Computed values

SrIrNi [Imma], +1.6% uniaxial strain along [100], other dimensions held; DFT-PBEsol; density of states N(E) averaged over approximately EF ± 0.2 eV 0.758 states/eV per atom; strain energy 3.340 meV atom⁻¹; uniaxial stress σ (positive in tension) 3.465 GPa
aluminum bismuth selenide AlBiSe [Cmc21]; DFT-HSE06 (remark: doubtful: it includes the strain energy of another functional's geometry); E_f -0.49 eV atom⁻¹
sodium sulfide NaS8 [Cm], at 1.5 GPa; DFT-PBEsol; density of states N(E) averaged over approximately EF ± 0.2 eV 0.223 states/eV per atom
H3CdSI3 [P1]; HLE16 (remark: doubtful); harmonic average of the effective mass of holes over crystal directions 1.600 m_e
Na3TeF [Pm-3m], +1.5% biaxial strain in the (001) plane; DFT (LDA); harmonic average of the effective mass of holes over crystal directions 0.724 m_e; strain energy 2.180 meV atom⁻¹; average of the two in-plane principal stresses (tension taken as positive) 1.172 GPa
L12 Pt3Sn [Pm-3m], +2% uniaxial strain along [111]; HSE12s; average volume per atom 16.2 A^3/atom [expt.: unstrained Pt3Sn (Pm-3m): volume 16.00 Å³/atom (diffraction)]
Sn4H8N2S2 [C2/c], +2% biaxial strain in the (001) plane, other dimensions held; DFT-r2SCAN; harmonic average of the effective mass of holes over crystal directions 2.667 m_e
Hf5Cr intermetallic [Cmmm]; SevenNet-0 (machine-learned potential) (remark: doubtful: it relaxed to a cell whose proportions differ from the given one's by over 8%); minimum optical phonon frequency ω_min at the Γ point (imaginary modes negative) 28.45 cm⁻¹
calcium cobalt aluminum oxide Ca2CoAlO6 [C2/m]; DFT-PBEsol; density of states N(E) averaged over approximately EF ± 0.2 eV 0.447 states/eV per atom; degree of spin polarisation around EF -96.55 %; highest spin moment of any atom 1.103 μB
Cd5Hg2S7 [R3m]; Stillinger-Weber (force field) (remark: without LO-TO splitting); highest-frequency Γ mode without LO–TO splitting 380 cm⁻¹
strontium hafnium titanium oxide Sr3HfTiO7 [I4mm]; vdW-DF-cx (remark: doubtful: it includes the strain energy of another functional's geometry); E_f -3.38 eV atom⁻¹
tetragonal spinel ZnV2O4, at 6 GPa; PET-OMat-S (machine-learned potential); average volume per atom 10.9 A^3/atom [expt.: ZnV2O4 (Fd-3m) at ambient pressure: volume 10.62 Å³/atom (diffraction)]
Sr2YNbO6 [P21/c], at 8 GPa; DFT-HSE06; theoretical bandgap 5.01 eV [expt.: Sr2YNbO6 (P21/c) at ambient pressure: band gap 3.9 eV (powder, diffuse reflectance)]
ZrPo [P63/mmc], +1.5% uniaxial strain along [1-100]; DFT-HSE06; theoretical bandgap 0.00 eV
epsilon-bismuth sesquioxide [Pccn], +2% uniaxial strain along [100], other dimensions held; SevenNet-0+D3(BJ) (machine-learned potential); strain energy 0.770 meV atom⁻¹; uniaxial stress σ (positive in tension) 0.665 GPa
hafnium zirconium tantalum selenide HfZrTaSe6 [Cm]; HSE06+D3(BJ); density of states N(E) averaged over approximately EF ± 0.2 eV 0.234 states/eV per atom